Calculated properties

## cubic SrF2 (Fm-3m), +0.5% biaxial strain in the (110) plane
DFT-PBEsol results
lowest optical phonon at the zone centre (negative if imaginary): 206.1 cm⁻¹
mean electronic relative permittivity: 2.283
measured: unstrained SrF2 (fluorite, Fm-3m): electronic permittivity = 2.07 (80 K)

## tetragonal ordered PbZr<sub>0.5</sub>Ti<sub>0.5</sub>O<sub>3</sub> (I4mm)
DFT-PBEsol results
lowest optical phonon at the zone centre (negative if imaginary): -25.32 cm⁻¹
mean electronic relative permittivity: 6.875
long-wavelength refractive index (mean over directions): 2.622
birefringence (extraordinary less ordinary index): -0.061
measured: PbZr0.5Ti0.5O3 (alloy, P4mm): refractive index = 2.54 (film, ellipsometry at 633 nm); PbZr0.5Ti0.5O3 (perovskite, P4mm): electronic permittivity = 5.64 (film, spectroscopic ellipsometry)

## rhombohedral HgIn (R-3m), +2.4% equibiaxial strain in (0001)
PET-OMAD-S (machine-learned potential) results
lowest optical phonon at the zone centre (negative if imaginary): 72.37 cm⁻¹

## monoclinic ordered PbS<sub>0.5</sub>Se<sub>0.25</sub>Te<sub>0.25</sub> (Pm)
optB88-vdW results
lowest optical phonon at the zone centre (negative if imaginary): 22.22 cm⁻¹